Within r2SCAN+rVV10, beta-GaLiO2 is found to have a density of 4.25 g/cm³, an energy above competing phases of -75 meV/atom and a cohesive energy of 4.84 eV/atom. As measured, it has a density of 4.187 g/cm³ (orthorhombic, point group mm2, single crystal).
Within r2SCANh, Mo3Zn2O8 in P6_3mc, hexagonal is found to have a theoretical least direct gap of 2.72 eV and a density of 6.41 g/cm³. As measured, it has a smallest direct gap of 1.9 eV (single crystal, photoelectrochemical photocurrent spectrum).
Within r2SCAN+rVV10, CH5B5 in P-1, triclinic is found to have a density of 1.30 g/cm³, an energy above competing phases of 23 meV/atom and a cohesive energy of 4.76 eV/atom.
InZnCsCl4 in Pnma, orthorhombic was studied in an optimally tuned hybrid with spin-orbit coupling, where its theoretical band gap equals 5.98 eV.
K2MgC2O6 in R-3m, rhombohedral was studied in DFT-r2SCAN, where its electronic permittivity equals 2.47, its lowest optical vibration equals 79 cm⁻¹, its highest vibration at Γ, with the longitudinal shift equals 1570 cm⁻¹ and its polar coupling factor 1/ε∞ − 1/ε0 equals 0.245.
CsBi5Te8 in C2/m was studied in DFT-r2SCAN, where its electronic permittivity equals 15.71.
Ba2B3S6Br in R-3c, rhombohedral was studied in DFT-HSE06, where its theoretical least direct gap equals 4.05 eV, its density equals 2.78 g/cm³ and its energy above competing phases equals 17 meV/atom.
SrZnO2 in Pnma was studied in DFT-r2SCAN, where its hole mass in the heaviest direction equals 43.39 mₑ, its holes' distance to the next band at their edge equals 0.01 eV, its electrons' least distance to the next band, among the states near their edge equals 1.27 eV and its holes' least distance to the next band, among the states near their edge equals 0.00 eV.
Within r2SCAN+rVV10, InCaTe2 in I4_1/amd, tetragonal is found to have a volume of 31.3 Å³/atom.
AlB2-type TiB2 in P6/mmm, hexagonal was studied in PBEsol, at 300 K with vibrations, where its volume at 300 K with vibrations by PBEsol equals 8.46 Å³ per atom. As measured, it has a volume of 8.55 Å³/atom (diffraction).
Within DFT-r2SCAN, Zn2Pt2Ca in I4/mmm, tetragonal is found to have a width of the hyperbolic range of photon energy of 0.00 eV, a chroma C* of 4, a lightness L* of 79, a redness a* of -4, a yellowness b* of 1 and a least plasma energy over polarisations of 5.09 eV.
NaAlSiTe4 in I-4 was studied in DFT-HSE06, where its theoretical least direct gap equals 2.26 eV and its theoretical band gap with spin-orbit coupling equals 1.97 eV.
Within r2SCAN+rVV10, VBa2KO5 in I4/mcm, tetragonal is found to have an energy of formation of -2.84 eV/atom.
brizziite (NaSbO3) was studied in DFT-HSE06, where its theoretical least direct gap equals 4.93 eV, its density equals 4.90 g/cm³ and its energy above competing phases equals -102 meV/atom. In experiments on NaSbO3 (R-3), the band gap is 3.6 eV (ilmenite) and the density is 4.95 g/cm³ (brizziite, calculated from X-ray cell).
Within r2SCAN+rVV10 with independent particles and HSE06's gap, CuNaS in P-6m2, hexagonal is found to have an electronic permittivity by independent particles of 5.89, a spread of the onset of absorption between polarisations of 2.16 eV, a limiting solar efficiency of a film 500 nm thick of 27.6 % and an absorption coefficient at 589 nm of 6.58 per μm.
Within DFT-r2SCAN, alpha-SrCN2 in Pnma, orthorhombic is found to have a mean electron mass of 0.66 m_e.